First-principles data

At the rev-vdW-DF2 level, SnReS₂Se₂ in P3m1, #156 (remark: doubtful: it includes the strain energy of another functional's geometry) shows a formation energy of -0.14 eV/atom. At the PBE+U level, Eu₂IrAl₃ in P6₃/mmc, #194 shows a theoretical E_CBM − E_VBM over the mesh k-points only (may exceed the true Eg, taken as 0 if below 0.1 eV) of 0.00 eV. According to PET-MAD-S 1.6 (machine-learned potential), ordered Ba₀.₅Sr₀.₅Ga₄ in C2/m, #12 (uniaxial strain ε = +1% along [100]) has an elastic strain energy of 0.540 meV per atom and a σ_uniaxial (tensile > 0) of 0.790 GPa. At the PBEsol level, MgSnO₂ in Pmm2, #25 shows a theoretical VBM–CBM gap of 1.52 eV. At the PBE level, HfZr3O8 in P-4m2 (-0.75% biaxial strain in the (001) plane) shows an electron effective mass m* of 0.92 m0. At the PBEsol level, willemite-II Si₃N₄ shows a volume of 9.7 Å^3/atom. Measurements on Si3N4 (P63/m) find a volume of 10.39 Å³/atom (200 K, diffraction). According to LDA, MnCo₂ in P3̄m1, #164 (at 7.5 gigapascals) has a lowest zone-center optical phonon frequency (negative if imaginary) of 138.7 cm-1. According to PBEsol, Sn3Se2Te in P-3m1 has a volume of 27.7 Å^3/atom. At the PET-MAD-S 1.6 (machine-learned potential) level, SnGe5N8 in F-43m (+0.8% uniaxial strain along [001]) shows an elastic strain energy of 0.448 meV per atom and a σ_uniaxial (tensile > 0) of 1.738 GPa. According to MS2, ordered CdS₀.₇₅Se₀.₂₅ in R3m, #160 has an electron effective mass m* of 0.13 m0. At the optB88-vdW+U level, zinc-blende ZnO shows a theoretical VBM–CBM gap of 1.86 eV. As measured, it has a band gap of 3.27 eV (zinc blende). At the PBE level, B2 FeAl shows a near-Fermi-level density of states (DOS, window half-width ≈ 0.2 eV) of 1.109 states/eV per atom, a Fermi-surface average of vF of 3.084 10⁵ m/s, a spin polarisation in the vicinity of the Fermi level of -75.88 %, a largest local magnetic moment (spin contribution) of 0.734 μB, a directionally averaged bare plasma frequency of 5.732 eV and a direction-averaged resistivity scaling figure of merit (ρ0λ) of 6.110 10⁻¹⁶ Ω m². Experiment gives FeAl (Pm-3m) an ordered moment of 0 μB (for Fe).